Relaxed structures from a DFT study of Zn on Si's site in Si (Fd-3m)

They can include metastable forms and reference structures, such as a clean host or a free molecule. Learned potentials proposed many of the starting structures, and made any amorphous part.

A periodic cell (Si53Zn, charge -2), relaxed in HSE06:
54
Lattice="8.1665 -8.1665 0 8.1665 0 8.1665 0 -8.1665 8.1665" pbc="T T T"
Si 7.492 -6.124 2.019
Si 4.763 -3.401 2.03
Si 2.042 -0.676 2.019
Si 8.888 -10.199 3.396
Si 6.133 -7.443 3.391
Si 3.408 -4.761 3.419
Si 7.491 -8.838 4.728
Si 10.205 -6.126 4.73
Si 4.759 -6.145 4.77
Si 2.024 -3.409 4.767
Si 7.503 -3.397 4.77
Si 4.769 -0.663 4.768
Si 8.875 -12.939 6.139
Si 6.134 -10.2 6.111
Si 11.576 -10.217 6.125
Si 3.392 -7.458 6.141
Si 8.85 -7.485 6.117
Si 6.114 -4.755 6.127
Si 7.48 -11.579 7.476
Si 4.755 -8.853 7.474
Si 10.212 -8.848 7.48
Si 2.01 -6.154 7.5
Si 7.485 -6.123 7.477
Si 12.945 -6.117 7.474
Si 4.762 -3.401 7.509
Si 10.215 -3.39 7.474
Si 7.515 -0.652 7.494
Si 11.551 -12.949 8.808
Si 8.845 -10.214 8.847
Si 14.312 -10.189 8.807
Si 6.118 -7.487 8.847
Si 11.577 -7.479 8.846
Si 8.85 -4.757 8.845
Zn 8.845 -15.654 8.874
Si 6.123 -12.928 8.878
Si 3.404 -10.208 8.875
Si 10.207 -11.589 10.198
Si 7.482 -8.85 10.206
Si 12.955 -8.84 10.195
Si 4.743 -6.127 10.2
Si 10.212 -6.119 10.207
Si 7.494 -3.378 10.197
Si 11.564 -15.691 11.563
Si 8.809 -12.933 11.563
Si 14.299 -12.933 11.552
Si 6.121 -10.212 11.584
Si 11.567 -10.2 11.553
Si 8.846 -7.485 11.576
Si 12.933 -11.568 12.91
Si 10.213 -8.848 12.937
Si 7.484 -6.12 12.937
Si 14.301 -15.68 14.303
Si 11.565 -12.935 14.28
Si 8.821 -10.199 14.303

A periodic cell (Si53Zn), relaxed in HSE06 with forces of up to 0.21 eV/Å left:
54
Lattice="8.1665 -8.1665 0 8.1665 0 8.1665 0 -8.1665 8.1665" pbc="T T T"
Si 4.763 -3.403 2.043
Si 7.498 -6.139 2.156
Si 2.035 -0.663 2.155
Si 8.827 -10.219 3.414
Si 6.109 -7.505 3.419
Si 3.395 -4.77 3.385
Si 7.479 -8.854 4.789
Si 4.758 -6.119 4.76
Si 10.219 -6.113 4.793
Si 2.046 -3.408 4.761
Si 7.48 -3.397 4.761
Si 4.767 -0.686 4.76
Si 8.873 -12.938 6.107
Si 6.116 -10.218 6.141
Si 11.573 -10.214 6.118
Si 3.398 -7.458 6.105
Si 8.847 -7.484 6.131
Si 6.119 -4.759 6.117
Si 7.512 -11.577 7.475
Si 10.213 -8.851 7.479
Si 4.758 -8.822 7.473
Si 2.055 -6.12 7.485
Si 7.482 -6.118 7.48
Si 12.941 -6.148 7.475
Si 4.764 -3.403 7.493
Si 10.185 -3.391 7.475
Si 7.474 -0.686 7.482
Zn 8.841 -15.649 8.767
Si 6.169 -12.973 8.814
Si 11.57 -12.93 8.81
Si 3.361 -10.163 8.813
Si 8.855 -10.209 8.846
Si 14.29 -10.207 8.808
Si 6.124 -7.479 8.845
Si 11.572 -7.493 8.845
Si 8.841 -4.76 8.845
Si 10.223 -11.572 10.193
Si 12.937 -8.858 10.193
Si 7.493 -8.84 10.193
Si 4.763 -6.109 10.192
Si 10.203 -6.131 10.191
Si 7.474 -3.395 10.191
Si 6.131 -10.202 11.55
Si 11.587 -15.627 11.584
Si 8.87 -12.917 11.584
Si 14.294 -12.927 11.565
Si 11.571 -10.207 11.564
Si 8.848 -7.486 11.565
Si 12.933 -11.566 12.925
Si 10.209 -8.845 12.927
Si 7.489 -6.125 12.927
Si 14.295 -15.678 14.267
Si 11.584 -12.916 14.308
Si 8.822 -10.202 14.269

A periodic cell (Si53Zn, charge +1, net moment 1 μB), relaxed in DD-RSH-CAM with forces of up to 0.12 eV/Å left:
54
Lattice="8.1665 -8.1665 0 8.1665 0 8.1665 0 -8.1665 8.1665" pbc="T T T"
Si 4.766 -3.4 2.054
Si 7.394 -6.058 2.169
Si 2.114 -0.767 2.17
Si 8.813 -10.23 3.41
Si 6.099 -7.519 3.412
Si 3.396 -4.769 3.39
Si 7.485 -8.848 4.774
Si 4.76 -6.119 4.761
Si 10.209 -6.124 4.772
Si 2.047 -3.409 4.763
Si 7.48 -3.393 4.765
Si 4.77 -0.685 4.763
Si 8.87 -12.933 6.12
Si 6.123 -10.21 6.128
Si 11.572 -10.209 6.115
Si 3.404 -7.459 6.117
Si 8.847 -7.485 6.123
Si 6.123 -4.76 6.115
Si 7.513 -11.56 7.469
Si 4.775 -8.819 7.467
Si 10.211 -8.848 7.472
Si 2.106 -6.068 7.475
Si 7.486 -6.12 7.472
Si 12.919 -6.143 7.472
Si 4.764 -3.402 7.48
Si 10.19 -3.412 7.473
Si 7.405 -0.754 7.478
Zn 8.86 -15.638 8.761
Si 6.137 -12.939 8.786
Si 11.588 -12.912 8.83
Si 3.396 -10.194 8.785
Si 8.853 -10.2 8.845
Si 14.265 -10.233 8.847
Si 6.134 -7.479 8.845
Si 11.561 -7.491 8.845
Si 8.842 -4.77 8.845
Si 10.225 -11.556 10.188
Si 12.914 -8.858 10.196
Si 7.497 -8.836 10.197
Si 4.778 -6.108 10.189
Si 10.202 -6.13 10.198
Si 7.474 -3.418 10.196
Si 11.588 -15.618 11.566
Si 8.883 -12.915 11.564
Si 14.295 -12.936 11.579
Si 6.136 -10.196 11.555
Si 11.562 -10.205 11.579
Si 8.848 -7.484 11.574
Si 12.932 -11.568 12.927
Si 10.211 -8.832 12.937
Si 7.498 -6.125 12.937
Si 14.297 -15.656 14.285
Si 11.571 -12.928 14.29
Si 8.848 -10.197 14.287

A periodic cell (Si53Zn, net moment 2 μB), relaxed in DD-RSH-CAM:
54
Lattice="8.1665 -8.1665 0 8.1665 0 8.1665 0 -8.1665 8.1665" pbc="T T T"
Si 4.765 -3.401 2.04
Si 7.414 -6.072 2.102
Si 2.098 -0.75 2.102
Si 8.836 -10.221 3.402
Si 6.11 -7.495 3.404
Si 3.402 -4.763 3.404
Si 10.207 -6.126 4.749
Si 7.488 -8.845 4.751
Si 4.762 -6.129 4.759
Si 2.038 -3.405 4.761
Si 7.489 -3.398 4.761
Si 4.767 -0.676 4.76
Si 8.873 -12.932 6.132
Si 6.129 -10.205 6.121
Si 11.571 -10.208 6.119
Si 3.403 -7.457 6.131
Si 8.847 -7.485 6.117
Si 6.124 -4.762 6.118
Si 7.501 -11.564 7.469
Si 4.77 -8.832 7.468
Si 10.209 -8.845 7.473
Si 2.096 -6.075 7.482
Si 7.487 -6.123 7.473
Si 12.924 -6.132 7.472
Si 4.764 -3.402 7.478
Si 10.201 -3.408 7.472
Si 7.42 -0.742 7.486
Zn 8.86 -15.639 8.798
Si 6.12 -12.922 8.817
Si 11.587 -12.913 8.832
Si 3.412 -10.212 8.816
Si 8.849 -10.203 8.847
Si 14.268 -10.23 8.845
Si 6.13 -7.484 8.847
Si 11.565 -7.486 8.847
Si 8.846 -4.767 8.848
Si 10.219 -11.563 10.192
Si 12.922 -8.853 10.199
Si 7.492 -8.841 10.204
Si 4.771 -6.114 10.192
Si 10.206 -6.126 10.205
Si 7.479 -3.41 10.198
Si 11.579 -15.641 11.56
Si 8.86 -12.922 11.56
Si 14.298 -12.939 11.578
Si 6.129 -10.203 11.569
Si 11.561 -10.201 11.578
Si 8.848 -7.484 11.581
Si 12.932 -11.567 12.921
Si 10.211 -8.835 12.944
Si 7.496 -6.124 12.944
Si 14.297 -15.662 14.299
Si 11.566 -12.933 14.283
Si 8.84 -10.2 14.3

A periodic cell (Si53Zn, charge -1, net moment 1 μB), relaxed in DD-RSH-CAM with forces of up to 0.11 eV/Å left:
54
Lattice="8.1665 -8.1665 0 8.1665 0 8.1665 0 -8.1665 8.1665" pbc="T T T"
Si 4.767 -3.397 2.031
Si 7.485 -6.111 2.099
Si 2.057 -0.68 2.097
Si 8.856 -10.209 3.405
Si 6.12 -7.474 3.406
Si 3.404 -4.763 3.394
Si 7.489 -8.842 4.755
Si 4.763 -6.123 4.756
Si 10.219 -6.113 4.757
Si 2.043 -3.402 4.755
Si 7.491 -3.392 4.757
Si 4.772 -0.674 4.756
Si 8.88 -12.93 6.112
Si 6.128 -10.206 6.12
Si 11.576 -10.209 6.118
Si 3.403 -7.453 6.111
Si 8.853 -7.479 6.118
Si 6.123 -4.755 6.118
Si 7.502 -11.573 7.464
Si 4.762 -8.831 7.462
Si 10.215 -8.843 7.474
Si 2.049 -6.121 7.471
Si 7.489 -6.118 7.473
Si 12.947 -6.129 7.465
Si 4.768 -3.397 7.489
Si 10.203 -3.387 7.464
Si 7.49 -0.675 7.467
Zn 8.847 -15.645 8.815
Si 6.146 -12.94 8.834
Si 11.568 -12.931 8.8
Si 3.393 -10.185 8.831
Si 8.854 -10.209 8.841
Si 14.303 -10.196 8.8
Si 6.124 -7.479 8.84
Si 11.579 -7.481 8.839
Si 8.851 -4.754 8.838
Si 10.222 -11.576 10.188
Si 7.494 -8.839 10.191
Si 12.95 -8.845 10.185
Si 4.757 -6.11 10.187
Si 10.209 -6.123 10.191
Si 7.488 -3.382 10.184
Si 11.586 -15.649 11.574
Si 8.849 -12.913 11.575
Si 14.301 -12.924 11.551
Si 6.131 -10.2 11.559
Si 11.576 -10.199 11.552
Si 8.851 -7.481 11.567
Si 12.937 -11.563 12.91
Si 10.217 -8.843 12.923
Si 7.49 -6.116 12.924
Si 14.299 -15.674 14.274
Si 11.58 -12.919 14.289
Si 8.826 -10.199 14.274

A periodic cell (Si53Zn, charge -2), relaxed in DD-RSH-CAM:
54
Lattice="8.1665 -8.1665 0 8.1665 0 8.1665 0 -8.1665 8.1665" pbc="T T T"
Si 7.479 -6.11 2.028
Si 4.763 -3.401 2.033
Si 2.055 -0.689 2.029
Si 8.887 -10.202 3.399
Si 6.13 -7.444 3.395
Si 3.407 -4.762 3.42
Si 7.492 -8.837 4.728
Si 10.205 -6.127 4.73
Si 4.758 -6.144 4.77
Si 2.024 -3.409 4.768
Si 7.502 -3.397 4.77
Si 4.77 -0.664 4.768
Si 8.874 -12.936 6.137
Si 6.134 -10.2 6.11
Si 11.576 -10.217 6.126
Si 3.394 -7.459 6.139
Si 8.85 -7.485 6.117
Si 6.114 -4.756 6.128
Si 7.48 -11.578 7.474
Si 4.756 -8.853 7.473
Si 10.212 -8.848 7.48
Si 2.018 -6.147 7.491
Si 7.485 -6.123 7.477
Si 12.943 -6.117 7.473
Si 4.762 -3.402 7.508
Si 10.215 -3.392 7.473
Si 7.507 -0.66 7.484
Si 11.552 -12.947 8.808
Si 8.845 -10.214 8.848
Si 14.31 -10.191 8.806
Si 6.117 -7.487 8.847
Si 11.577 -7.479 8.846
Si 8.85 -4.757 8.845
Zn 8.845 -15.655 8.879
Si 6.118 -12.923 8.875
Si 3.409 -10.213 8.872
Si 10.208 -11.589 10.198
Si 7.483 -8.849 10.206
Si 12.955 -8.841 10.194
Si 4.743 -6.126 10.199
Si 10.211 -6.12 10.206
Si 7.494 -3.378 10.197
Si 11.567 -15.69 11.566
Si 8.81 -12.93 11.566
Si 14.299 -12.933 11.551
Si 6.122 -10.212 11.585
Si 11.567 -10.2 11.552
Si 8.847 -7.485 11.577
Si 12.933 -11.567 12.908
Si 10.213 -8.849 12.936
Si 7.483 -6.119 12.936
Si 14.298 -15.679 14.3
Si 11.565 -12.935 14.279
Si 8.822 -10.201 14.3

A periodic cell (Si53Zn), relaxed in DD-RSH-CAM:
54
Lattice="8.1665 -8.1665 0 8.1665 0 8.1665 0 -8.1665 8.1665" pbc="T T T"
Si 4.763 -3.403 2.036
Si 7.476 -6.118 2.179
Si 2.056 -0.685 2.178
Si 8.823 -10.22 3.419
Si 6.106 -7.51 3.421
Si 3.399 -4.767 3.389
Si 7.477 -8.854 4.789
Si 4.758 -6.126 4.76
Si 10.22 -6.112 4.791
Si 2.039 -3.41 4.759
Si 7.486 -3.396 4.76
Si 4.77 -0.681 4.759
Si 8.877 -12.939 6.11
Si 6.116 -10.218 6.144
Si 11.576 -10.218 6.113
Si 3.396 -7.455 6.107
Si 8.849 -7.485 6.132
Si 6.114 -4.755 6.114
Si 7.513 -11.58 7.473
Si 10.217 -8.854 7.476
Si 4.756 -8.819 7.471
Si 2.066 -6.108 7.472
Si 7.48 -6.116 7.474
Si 12.944 -6.149 7.473
Si 4.763 -3.402 7.495
Si 10.184 -3.387 7.474
Si 7.462 -0.698 7.469
Zn 8.842 -15.651 8.763
Si 6.171 -12.975 8.814
Si 11.57 -12.931 8.805
Si 3.36 -10.159 8.813
Si 8.855 -10.212 8.847
Si 14.291 -10.207 8.804
Si 6.123 -7.476 8.846
Si 11.573 -7.492 8.845
Si 8.84 -4.759 8.845
Si 10.226 -11.576 10.189
Si 12.939 -8.861 10.188
Si 7.491 -8.843 10.192
Si 4.759 -6.106 10.19
Si 10.204 -6.127 10.192
Si 7.473 -3.391 10.188
Si 11.589 -15.624 11.588
Si 8.874 -12.914 11.586
Si 14.298 -12.93 11.563
Si 6.128 -10.206 11.553
Si 11.568 -10.204 11.564
Si 8.847 -7.485 11.565
Si 12.933 -11.568 12.922
Si 10.208 -8.843 12.929
Si 7.489 -6.125 12.93
Si 14.297 -15.682 14.269
Si 11.582 -12.916 14.313
Si 8.819 -10.201 14.271
